With r2SCAN+U+rVV10, we obtain for monoclinic CuO in No. 15 an energy of the lowest non-altermagnetic order relative to the lowest altermagnetic order of 2.5 meV per magnetic atom, an average altermagnetic spin splitting of 0.076 eV and a maximum altermagnetic spin splitting of 0.41 eV.
With DFT (r2SCAN), we obtain for Cr2CoGa in P21/m a largest site-resolved magnetic moment of 2.58 Bohr magnetons, a magnetization of 0.00 T and a magnitude of the spin polarisation of the Fermi-level density of states of 0.00 %. Experimentally, Cr2CoGa (phase not stated) has a saturation magnetisation of 0.0528 T (possibly incomplete atomic order).
With r2SCAN+U+rVV10, we obtain for triclinic AuVCl6 in No. 2 a volume per atom of 27 Å³ per atom.
Calculations on monoclinic PrZn3MnN4 in No. 12 with DFT (r2SCAN) (remark: 4f moments left out) yield a largest site-resolved magnetic moment of 2.93 Bohr magnetons, a magnetization of 0.00 T and an E(lowest non-FM order) − E(FM) of -76 meV per magnetic atom.
Calculations on orthorhombic RuWO4 in No. 18 with r2SCAN+U yield a K0 of 247 GPa.
Calculations on monoclinic CaSO4 in No. 8 with DFT (r2SCAN) yield a volumetric mass density of 1.95 g/cm3, a decomposition energy (negative if stable) of 156 meV per atom and a cohesive energy (E_coh) of 4.97 eV per atom. Experimentally, CaSO4 (Cmcm) has a density of 2.96 g/cm³ (anhydrous) and a cohesive energy of 2887.8 kJ/mol (298 K, enthalpy of atomisation at 298.15 K).
Calculations on TiIrF5 in P-3m1 with r2SCAN+U yield an E_f of -2.7 eV per atom.
With r2SCAN+rVV10, we obtain for AgCu2AsS4 in I-4 a calculated band gap of 0.1 eV.
With DFT (r2SCAN), we obtain for monoclinic Ba3NiPd5 in No. 8 a volumetric mass density of 8.84 g/cm3, a decomposition energy (negative if stable) of 57 meV per atom, a cohesive energy (E_coh) of 3.97 eV per atom and a Fermi-level density of states of 0.17 per eV per atom.
With DFT (r2SCAN), we obtain for orthorhombic Sr2YAlO5 in No. 60 an E_f of -3.4 eV per atom.
With DFT (r2SCAN), we obtain for a (100) slab of orthorhombic Be3B2C in No. 62 a surface energy γ of 1.0 J m⁻².
With r2SCAN+D4, we obtain for rhombohedral CdSb in No. 166 a volumetric mass density of 5.92 g/cm3, a decomposition energy (negative if stable) of 92 meV per atom and a Fermi-level density of states of 0.20 per eV per atom. Measurements on CdSb (Pbca) find a density of 6.92 g/cm³ (300 K).
Calculations on La2ZnO4 in Pnma with the learned potential PET-MAD, at its own relaxed structure and not DFT's yield a V0 (MLIP-relaxed structure) of 16.62 Å³ per atom, a formation energy ΔEf with structures relaxed and evaluated by a machine-learned interatomic potential of -3.062 eV per atom and a ΔE_MLIP vs. competing phases (all phases MLIP-relaxed) of 47 meV per atom.
Calculations on tetragonal Ti4Cr2InGe in No. 115 (double counting: fixed, bands: pbesol, kelvin: 600) with PBEsol+DMFT at 600 K with a fixed double counting, paramagnetic yield a gap in the paramagnetic DMFT spectral function of 0.0 eV, a m*/m_band (DMFT) of 2.54, a Sommerfeld coefficient γ per formula unit from DMFT of 73.5 mJ/(mol K²), a DMFT local moment m_loc on long timescales of 1.74 Bohr magnetons and a DMFT instantaneous local magnetic moment of 2.75 Bohr magnetons.
Calculations on tetragonal NaMn2Ge2 in No. 139 with DFT (r2SCAN) yield a volumetric mass density of 4.91 g/cm3, a cohesive energy (E_coh) of 3.23 eV per atom and a Fermi-level density of states of 0.434 per eV per atom.
Calculations on CaIrSb in Pnma with DFT (r2SCAN) yield a volumetric mass density of 9.12 g/cm3, a decomposition energy (negative if stable) of 27 meV per atom, a cohesive energy (E_coh) of 4.67 eV per atom and a Fermi-level density of states of 0.37 per eV per atom.
Calculations on Cr2TiO6 in P21 with r2SCAN+U yield an E_f of -2.4 eV per atom.
With DFT (r2SCAN), we obtain for a (010) slab of monoclinic B4C in No. 8 a surface energy γ of 3.8 J m⁻².
With DFT (r2SCAN), we obtain for a (110) slab of tetragonal YTi4Mn2 in No. 139 a work function φ of 3.8 eV.
With DFT (r2SCAN), we obtain for orthorhombic Ti4NbAl in No. 51 a net magnetic moment μ of 0.0 μ_B/atom.
With r2SCAN+rVV10, we obtain for tetragonal Ni3Ga2Sb4 in No. 123 a net magnetic moment μ of 0.0 μ_B/atom.
Calculations on C14 Laves phase TiFe2 in No. 194 with DFT (r2SCAN) yield a largest site-resolved magnetic moment of 2.56 Bohr magnetons, a magnetization of 1.00 T and a magnitude of the spin polarisation of the Fermi-level density of states of 11 %. As measured, it has an ordered moment of 1.4 μB (for Fe, the largest, on the 6h site, at 4 K).
With r2SCAN+rVV10, we obtain for monoclinic Ti3AlP4 in No. 6 a net magnetic moment μ of 0.0 μ_B/atom.
With DFT (r2SCAN), we obtain for a (-211) slab of triclinic Sc2Zr2Ta7C9 in No. 2 a surface energy γ of 2.0 J m⁻².